Computed values

| formula | symmetry | case | expt. | functional | result |
|---|---|---|---|---|---|
| NaBeP | P4/nmm | - | - | r2SCAN+rVV10 | density 2.24 g/cm^3; energy above the convex hull of competing phases 20 meV/atom; E_coh 3.43 eV atom⁻¹ |
| CuGaGe2P4 | P-42m | temperature: 300 | - | r²SCAN | highest principal lattice thermal conductivity (LTC) at 300 K from an r2SCAN phonon BTE calculation 58.10 W m⁻¹ K⁻¹; 300 K lattice thermal conductivity (LTC) in the lowest-κ direction from r2SCAN Boltzmann transport calculations 53.90 W m⁻¹ K⁻¹; anisotropy factor κ_lat(max)/κ_lat(min) at T = 300 K from the BTE with the r2SCAN meta-GGA 1.08; directionally averaged lattice thermal conductivity κ_l at 300 K for a monoisotopic composition (Peierls–Boltzmann equation, r2SCAN) 62.61 W m⁻¹ K⁻¹; average frequency-normalised phonon linewidth at 300 K (Boltzmann transport, r2SCAN) 0.6 %; wave-like tunneling fraction of the lattice thermal conductivity at 300 K from the Boltzmann transport equation with r2SCAN 0.0 % |
| NiAsP7 | C2/m | - | - | HSE06 | calculated band gap 0.64 eV |
| LiCuMgS2 | P3m1 | - | - | r²SCAN | high-frequency dielectric constant 5.50; lowest optic-mode frequency ω_opt,min 68 cm^-1; highest zone-centre vibrational frequency including the LO shift 402 cm^-1; vibrational frequency of lithium moving in phase with its own copies 227 cm^-1 |
| Hg3RhSe2F5 | C2/m | - | - | r2SCAN+D4 | density 8.39 g/cm^3; energy above the convex hull of competing phases 65 meV/atom |
| disodium ditungstate | P-1 | - | Na2W2O7 (Cmce): volume = 14.36 Å³/atom (diffraction) | r2SCAN+rVV10 | cell volume per atom 13.5 Å3/atom |
| LiGe2O3(OH)3 | Cm | - | - | r²SCAN | E_f -1.61 eV atom⁻¹ |
| Tl2HgSnS4 | I-42m | - | density = 6.876 g/cm³ (tetragonal, calculated from X-ray cell) | r2SCAN+rVV10 | density 6.98 g/cm^3; energy above the convex hull of competing phases 15 meV/atom; E_coh 3.09 eV atom⁻¹ |